Compound, Space group, Case, lab value, Theory, Remark, Result
TaPb2ScO6, Pmm2, -2% (001) biaxial strain, -, DFT-PBEsol, -, unit cell dimension a 3.951 Å; lattice constant b 5.653 Å; c-axis length 5.946 Å; mass density 9.205 g cm⁻³; average nearest-neighbor distance 2.072 Å; min. Pb–1NN distance 2.304 Å
Hf2CSi, R-3m, -, -, DFT-PBE, -, unit cell dimension a 3.297 Å; c-axis length 19.92 Å; mass density 10.55 g cm⁻³; average nearest-neighbor distance 2.414 Å; min. C–1NN distance 2.285 Å; maximum first-shell bond length around carbon 2.285 Å
Al3Ga3N5As, Cm, +1% (010) biaxial strain, -, DFT-PBE, -, unit cell dimension a 12.45 Å; lattice constant b 3.269 Å; c-axis length 7.955 Å; mass density 4.636 g cm⁻³; average nearest-neighbor distance 1.992 Å; min. Ga–1NN distance 1.970 Å
MnP-type CrP, Pnma, -1.5% biaxial strain in the (100) plane, "CrP (Pnma): a = 5.36, b = 3.11, c = 6.02 Å (on the paper's own axes); unstrained CrP (Pnma): density 5.49 g/cm³ (theoretical density)", DFT-PBE, -, unit cell dimension a 5.392 Å; lattice constant b 3.017 Å; c-axis length 5.853 Å; mass density 5.788 g cm⁻³; average nearest-neighbor distance 2.302 Å; min. Cr–1NN distance 2.302 Å
ZnAl, R-3m, +1% biaxial strain in the (0001) plane, -, DFT-PBE, -, unit cell dimension a 2.901 Å; c-axis length 13.19 Å; mass density 4.789 g cm⁻³; average nearest-neighbor distance 2.763 Å; min. Zn–1NN distance 2.763 Å; maximum first-shell bond length around zinc 2.901 Å
ordered NiGe0.25Si0.75, Pm, -1% [010] uniaxial strain, -, DFT-PBEsol, -, unit cell dimension a 5.160 Å; lattice constant b 3.360 Å; c-axis length 5.590 Å; mass density 6.712 g cm⁻³; average nearest-neighbor distance 2.277 Å; min. Ge–1NN distance 2.322 Å
GaIn2Te2Se, Immm, +1.5% [010] uniaxial strain, -, DFT-r2SCAN, -, unit cell dimension a 4.205 Å; lattice constant b 6.200 Å; c-axis length 12.57 Å; mass density 6.420 g cm⁻³; average nearest-neighbor distance 2.916 Å; min. Ga–1NN distance 2.942 Å
NbWS2Te2, P3m1, -, -, PBE+D3(BJ), -, unit cell dimension a 3.386 Å; c-axis length 12.87 Å; mass density 7.747 g cm⁻³; average nearest-neighbor distance 2.544 Å; min. Te–1NN distance 2.724 Å; maximum first-shell bond length around tellurium 2.783 Å
MoNiBa2Se6, Fm-3m, 3 GPa, -, DFT-PBEsol, -, unit cell dimension a 9.725 Å; mass density 6.522 g cm⁻³; average nearest-neighbor distance 2.598 Å; min. Mo–1NN distance 2.489 Å; maximum first-shell bond length around molybdenum 2.489 Å; volume strain εV -3.800 %
ordered Mo0.375W0.625N, C2/m, -2.4% [001] uniaxial strain, -, DFT-PBE, -, unit cell dimension a 9.964 Å; lattice constant b 5.750 Å; c-axis length 5.628 Å; mass density 13.59 g cm⁻³; average nearest-neighbor distance 2.169 Å; min. N–1NN distance 2.162 Å
NiPtFeMn, Pmm2, -, -, DFT-PBE, doubtful, unit cell dimension a 2.725 Å; lattice constant b 3.589 Å; c-axis length 5.396 Å; mass density 11.47 g cm⁻³; average nearest-neighbor distance 2.601 Å; min. Ni–1NN distance 2.583 Å
NiPt2ZrGe4, Pm, +1% [010] uniaxial strain, -, DFT-PBEsol, -, unit cell dimension a 5.764 Å; lattice constant b 3.801 Å; c-axis length 6.030 Å; mass density 10.44 g cm⁻³; average nearest-neighbor distance 2.478 Å; min. Pt–1NN distance 2.513 Å
Al7EuGe3, R-3c, -, -, PBE+U, -, unit cell dimension a 8.651 Å; c-axis length 20.48 Å
h-barium titanate, -, +2% [0001] uniaxial strain, "unstrained BaTiO3 (hexagonal, P63/mmc): a = 5.735, c = 14.05 Å, density 5.806 g/cm³", DFT-PBE, -, unit cell dimension a 5.738 Å; c-axis length 14.33 Å; mass density 5.686 g cm⁻³; average nearest-neighbor distance 2.165 Å; min. O–1NN distance 1.978 Å; maximum first-shell bond length around oxygen 2.015 Å
ordered Mg0.5Zn0.5O, P3m1, ordered P3m1 structure with 17% unlike-atom pairs, -, DFT-PBE, -, unit cell dimension a 3.295 Å; c-axis length 15.65 Å; mass density 4.119 g cm⁻³; average nearest-neighbor distance 1.995 Å
Nb2CAs MAX phase, P63/mmc, +1.2% biaxial strain in the (0001) plane, "unstrained Nb2CAs (MAX phase, P63/mmc): a = 3.31, c = 11.9 Å; unstrained Nb2CAs (P63/mmc): density 8.05 g/cm³", DFT-r2SCAN, -, unit cell dimension a 3.385 Å; c-axis length 11.76 Å; mass density 7.763 g cm⁻³; average nearest-neighbor distance 2.354 Å; min. As–1NN distance 2.680 Å; maximum first-shell bond length around arsenic 2.680 Å
NbIr2RuO8, Cmm2, -1.6% [001] uniaxial strain, -, DFT-PBE, -, unit cell dimension a 6.543 Å; lattice constant b 6.670 Å; c-axis length 6.127 Å; mass density 8.774 g cm⁻³; average nearest-neighbor distance 1.987 Å; min. Ru–1NN distance 1.969 Å
ReMo3S4Te4, Pm, -, -, r²SCAN+D3(BJ), -, unit cell dimension a 5.950 Å; lattice constant b 3.287 Å; c-axis length 13.09 Å; mass density 7.226 g cm⁻³; average nearest-neighbor distance 2.519 Å; angle between the a and c axes of the conventional cell 93.02 °
ordered Hf0.25Zr0.25Ti0.5Si, Pm, +1% (010) biaxial strain, -, DFT-PBEsol, -, unit cell dimension a 5.172 Å; lattice constant b 3.666 Å; c-axis length 6.734 Å; mass density 6.214 g cm⁻³; average nearest-neighbor distance 2.525 Å; min. Zr–1NN distance 2.686 Å
rhodium monotelluride, P6_3/mmc, -, a = 3.99 Å (NiAs type), DFT-PBEsol, -, unit cell dimension a 4.010 Å; c-axis length 5.592 Å; mass density 9.829 g cm⁻³; average nearest-neighbor distance 2.705 Å; shortest interatomic distance involving Rh 2.705 Å
strontium aluminum tantalate, P4/mmm, 6 GPa, -, DFT-r2SCAN, -, unit cell dimension a 3.897 Å; c-axis length 7.716 Å; mass density 6.790 g cm⁻³; average nearest-neighbor distance 2.061 Å; min. Ta–1NN distance 1.948 Å; maximum first-shell bond length around tantalum 1.948 Å
Sn8AuPd, C222, -, -, DFT-r2SCAN, -, unit cell dimension a 6.497 Å; lattice constant b 11.68 Å; c-axis length 6.533 Å; mass density 8.393 g cm⁻³; average nearest-neighbor distance 2.816 Å
SbNbO4, P4/mmm, -, "SbNbO4 (stibiocolumbite, Pna21): density 5.68 g/cm³ (calculated from unit cell, X-ray)", DFT-PBEsol, -, unit cell dimension a 3.565 Å; c-axis length 5.197 Å; mass density 7.004 g cm⁻³; average nearest-neighbor distance 2.167 Å
ordered Ba0.5Sr0.5Hf0.5Zr0.5O3, R-3m, -1% [1-100] uniaxial strain, -, DFT-PBEsol, -, unit cell dimension a 5.821 Å; c-axis length 28.80 Å; mass density 6.921 g cm⁻³; average nearest-neighbor distance 2.233 Å; min. O–1NN distance 2.054 Å; maximum first-shell bond length around oxygen 2.082 Å
Ga4Mn, Im-3m, -, "a = 5.596 Å (cubic PtHg4 type, 300 K, powder X-ray diffraction)", DFT-PBEsol, -, unit cell dimension a 5.518 Å; mass density 6.597 g cm⁻³; average nearest-neighbor distance 2.390 Å; min. Mn–1NN distance 2.390 Å; maximum first-shell bond length around manganese 2.390 Å
Mn3LuB4O12, R32, -, -, PBE+U, -, unit cell dimension a 9.616 Å; c-axis length 7.723 Å
lanthanum vanadite, Pnma, -1% (001) biaxial strain, "LaVO3 (orthorhombic perovskite, Pnma): a = 5.553, b = 7.845, c = 5.553 Å (300 K, diffraction, on the paper's own axes)", DFT-PBE, -, unit cell dimension a 5.538 Å; lattice constant b 7.804 Å; c-axis length 5.600 Å; mass density 6.528 g cm⁻³; average nearest-neighbor distance 2.087 Å; min. O–1NN distance 2.000 Å
SnCrAg2O5, P1, -, -, PBE+U, -, unit cell dimension a 5.696 Å; lattice constant b 6.733 Å; c-axis length 7.018 Å
ordered Cd0.2Zn0.8Se, I-4m2, -2.4% (001) biaxial strain, -, DFT-PBE, -, unit cell dimension a 4.013 Å; c-axis length 30.11 Å; mass density 5.267 g cm⁻³; average nearest-neighbor distance 2.491 Å; min. Cd–1NN distance 2.650 Å; maximum first-shell bond length around cadmium 2.650 Å
NbTa2VO8, Cmmm, -2% (010) biaxial strain, -, DFT-PBEsol, -, unit cell dimension a 6.597 Å; lattice constant b 6.864 Å; c-axis length 5.836 Å; mass density 7.964 g cm⁻³; average nearest-neighbor distance 1.983 Å; min. Ta–1NN distance 1.963 Å
NaH4N3C3O4, P-1, -1% [001] uniaxial strain, "NaH4N3C3O4 (P-1): a = 3.597, b = 9.126, c = 9.234 Å (on the paper's own axes)", PBE+D3(BJ), -, unit cell dimension a 3.597 Å; lattice constant b 9.169 Å; c-axis length 9.075 Å; mass density 1.901 g cm⁻³; average nearest-neighbor distance 1.224 Å; min. O–1NN distance 0.987 Å
ordered ZnSe0.5Te0.5, P-4m2, -, -, DFT-PBE, -, unit cell dimension a 4.222 Å; c-axis length 5.946 Å; mass density 5.286 g cm⁻³; average nearest-neighbor distance 2.553 Å; min. Te–1NN distance 2.643 Å; maximum first-shell bond length around tellurium 2.643 Å